Simulation summary

rhombohedral AgInSe2 in R-3m
functional: DFT-PBEsol
density of states within about 0.2 eV of the Fermi level: 0.374 states/eV per atom
mean Fermi velocity: 4.676 10⁵ m/s
shear modulus (Hill average): 18.96 GPa
Young's modulus (Hill average): 52.42 GPa
elastic constant C11: 112.7 GPa
elastic constant C12: 55.63 GPa

rhombohedral Na2FeRuO6 in R-3
functional: TM
density of states within about 0.2 eV of the Fermi level: 0.564 states/eV per atom
spin polarisation near the Fermi level: 21.98 %
largest spin moment on one atom: 2.163 μB

tetragonal NiCu3Al in I4mm
functional: PBEsol+SOC
density of states within about 0.2 eV of the Fermi level: 0.438 states/eV per atom

V5RhIn2 in P-4m2, +4.5% shear strain between [100] and [001]
functional: DFT (LDA)
density of states within about 0.2 eV of the Fermi level: 0.832 states/eV per atom

tetragonal Fe3CoMnNi in P4mm
functional: DFT-r2SCAN
density of states within about 0.2 eV of the Fermi level: 0.844 states/eV per atom
spin polarisation near the Fermi level: -44.02 %
largest spin moment on one atom: 3.046 μB

Hf2Co6B in Fm-3m, +1.5% biaxial strain in the (001) plane, other dimensions held
functional: SCAN
density of states within about 0.2 eV of the Fermi level: 0.264 states/eV per atom
spin polarisation near the Fermi level: -85.15 %
largest spin moment on one atom: 0.815 μB

CoNi3 in I4/mmm
functional: optB88-vdW
density of states within about 0.2 eV of the Fermi level: 1.356 states/eV per atom
spin polarisation near the Fermi level: -77.49 %
largest spin moment on one atom: 1.667 μB
expt.: CoNi3 (alloy, Fm-3m): ordered moment = 1.9 μB (for Co, neutron diffuse scattering)

ThSi2-type YSi2 in I41/amd, +1.2% biaxial strain in the (001) plane
functional: DFT-PBEsol
density of states within about 0.2 eV of the Fermi level: 0.441 states/eV per atom
energy relative to the unstrained cell: 1.180 meV/atom
mean in-plane stress, positive in tension: 1.067 GPa

orthorhombic Ti4Pd3Pt in Fmm2
functional: DFT-r2SCAN
density of states within about 0.2 eV of the Fermi level: 1.013 states/eV per atom

orthorhombic Mn3P4 in Immm
functional: DFT-r2SCAN
density of states within about 0.2 eV of the Fermi level: 0.494 states/eV per atom
spin polarisation near the Fermi level: -3.32 %
largest spin moment on one atom: 3.934 μB

cubic TaCu in Pm-3m
functional: BLYP
density of states within about 0.2 eV of the Fermi level: 0.550 states/eV per atom
mean Fermi velocity: 3.619 10⁵ m/s

TiRuAl5 in P4/mmm, -2% biaxial strain in the (001) plane
functional: DFT-PBEsol
density of states within about 0.2 eV of the Fermi level: 0.384 states/eV per atom
energy relative to the unstrained cell: 8.890 meV/atom
mean in-plane stress, positive in tension: -4.530 GPa

LuNiPb in P63mc
functional: AM05
density of states within about 0.2 eV of the Fermi level: 0.761 states/eV per atom

Rh3Zn in Imm2, +1.5% biaxial strain in the (100) plane
functional: DFT-r2SCAN
density of states within about 0.2 eV of the Fermi level: 0.720 states/eV per atom
mean Fermi velocity: 4.126 10⁵ m/s
mean in-plane stress, positive in tension: 6.385 GPa

trigonal Ir3AgCu2 in P3m1
functional: DFT (LDA)
density of states within about 0.2 eV of the Fermi level: 0.843 states/eV per atom

MoRhCoCu in F-43m
functional: DFT-PBEsol
remark: not the ground state
density of states within about 0.2 eV of the Fermi level: 0.867 states/eV per atom
mean Fermi velocity: 1.810 10⁵ m/s
spin polarisation near the Fermi level: 42.03 %
elastic constant C11: 220.1 GPa
elastic constant C12: 260.6 GPa
elastic constant C44: 104.2 GPa